Calculated properties

Compound, Symmetry, Case, Method, Remark, Result, expt.
molybdenum(IV) telluride, -, "nanosheet, uniaxial strain of +1.6% in the sheet plane, transverse to the shortest primitive vector", r²SCAN, -, electron affinity 4.0 eV, -
monoclinic AuAsP2S7, No. 5, -, SevenNet-l3i5+D3(BJ) (machine-learned potential), without LO-TO splitting, maximum zone-center phonon frequency (no LO-TO splitting) 695 cm-1, -
orthorhombic ordered NiGe0.5Si0.5, No. 31, (010) plane strained biaxially by +2%, GGA-PBE, -, calculated VBM–CBM gap 0.0 eV, -
orthorhombic ordered LiTa0.5Nb0.5O3, No. 25, -, MACE-MPA-0 (machine-learned potential), -, volume per atom 13 Å^3/atom, -
trigonal ordered AlP0.5As0.5, No. 156, (11-20) plane strained biaxially by -1.5%, GGA-PBEsol, -, cell parameter a 3.900 Å; length of lattice vector c 19.11 Å; crystallographic density Dx 3.123 g cm⁻³; average nearest-neighbor distance ⟨dNN⟩ 2.378 Å; minimum distance from P to its nearest neighbors 2.357 Å; largest P–ligand distance in the first coordination shell 2.387 Å, -
rhombohedral HfCaSc2O6, No. 146, -, SevenNet-l3i5 (machine-learned potential), -, lowest Γ-point phonon frequency excluding acoustic modes (imaginary reported as negative) 150.1 cm-1, -
monoclinic ordered In0.5Al0.5As0.5Sb0.5, No. 6, under uniaxial strain of +0.75% in the [100] direction, PET-MAD-S 1.6 (machine-learned potential), -, volume per atom 29 Å^3/atom, -
tellurium-I, -, (0001) plane strained biaxially by +2%, r²SCAN, -, calculated minimum direct band gap 0.771 eV, "unstrained Te (hexagonal, P3121): band gap = 0.33 eV"
hexagonal Fe4MnV, No. 187, (0001) plane strained biaxially by +3%, GGA-PBEsol, doubtful, volume per atom 12 Å^3/atom, -
trigonal GaSc2N3, No. 164, at the lattice parameters of Sc2AlN3, LAK, -, calculated minimum direct band gap 2.553 eV, -
WMo2, C2/m, +1% biaxial strain in the (001) plane, GGA-PBEsol, -, calculated VBM–CBM gap 0.0 eV, -
NbPtS4, C2/m, -, vdW-DF2, -, calculated VBM–CBM gap 0.0 eV, -
rhombohedral In2CuCoLi4, No. 160, (11-20) plane strained biaxially by +1.5%, GGA-PBEsol, -, out-of-plane strain normal to (11-20) -0.932 %, -
plumbous bromide, -, "nanosheet, +2.4% in-plane biaxial strain", MS2, -, E_strain 3.644 meV atom⁻¹; average in-plane stress (tensile positive) 0.457 N/m, -
BCT-zinc monoxide, -, -, rev-vdW-DF2, -, volume per atom 13 Å^3/atom, "ZnO (P63mc): volume = 11.90 Å³/atom (293 K, diffraction)"
trigonal ZnPbSSe, No. 156, -, rev-vdW-DF2, -, cell parameter a 3.929 Å; length of lattice vector c 7.320 Å; crystallographic density Dx 6.509 g cm⁻³; average nearest-neighbor distance ⟨dNN⟩ 2.610 Å; minimum distance from Se to its nearest neighbors 2.844 Å; largest Se–ligand distance in the first coordination shell 3.152 Å, -
Sr2IrNiO6, I4/m, -, GGA-PBE, -, volume per atom 12 Å^3/atom, -
2H-tungsten(IV) telluride, -, -, r²SCAN+rVV10, -, volume per atom 26 Å^3/atom, -
rhombohedral YScO3, No. 161, -, HSE03, -, calculated minimum direct band gap 6.005 eV, -
hexagonal cadmium(II) telluride, -, -, PBE+D3, -, calculated minimum direct band gap 0.768 eV, "CdTe (wurtzite, P63mc): band gap = 1.53 eV (nanostructure, micro-photoluminescence)"
monoclinic VCoMnO4, No. 12, -, r²SCAN, -, "calculated k-mesh bandgap (can be wider than the actual bandgap, values under 0.1 eV given as 0) 0.60 eV", -
hexagonal Pt2Pd, No. 194, at the lattice parameters of PdNi2, GGA-PBEsol, -, average nearest-neighbor distance ⟨dNN⟩ 2.412 Å; average distance from the Pt site to its first coordination shell 2.614 Å, -
monoclinic Pb2TeSeO6, No. 6, -, GGA-PBEsol, -, minimum distance from O to its nearest neighbors 1.704 Å, -
CoNiSi4, R-3m, +1% biaxial strain in the (0001) plane, GGA-PBEsol, -, volume per atom 13 Å^3/atom, -
rhombohedral ZrLaBr2, No. 160, -, LDA (VWN), -, mean Fermi speed 1.023 10⁵ m/s, -
trigonal ordered W0.25Mo0.75S0.75Se1.25, No. 156, (0001) plane strained biaxially by +1.5%, vdW-DF, -, calculated VBM–CBM gap 0.5 eV, -
ReFeNi2, Pmmm, -, MACE-MPA-0 (machine-learned potential), not the ground state, bulk modulus B0 222 GPa, -
alpha-TeO2, P41212, -, GGA-PBEsol, -, cell parameter a 4.822 Å; length of lattice vector c 7.448 Å; crystallographic density Dx 6.122 g cm⁻³; average nearest-neighbor distance ⟨dNN⟩ 1.918 Å; minimum distance from O to its nearest neighbors 1.918 Å; largest O–ligand distance in the first coordination shell 2.132 Å, "a = 4.8 Å (tetragonal), density = 6 g/cm³ (paratellurite, 293 K)"
trigonal Ge5Si2C, No. 156, -, SCAN, -, average DOS within approximately ±0.2 eV of the Fermi level 0.070 states/eV per atom, -
Ti4SSeTe6, Pm, -, rev-vdW-DF2, -, mean distance between the titanium site and the 6 closest atoms 2.721 Å, -
trigonal Ge2Ga2Te5, No. 164, -, optB88-vdW, -, E_f -0.2 eV per atom, -
orthorhombic GaIn2P3, No. 44, under uniaxial strain of -0.75% in the [100] direction, DFT-LDA, -, volume per atom 23 Å^3/atom, -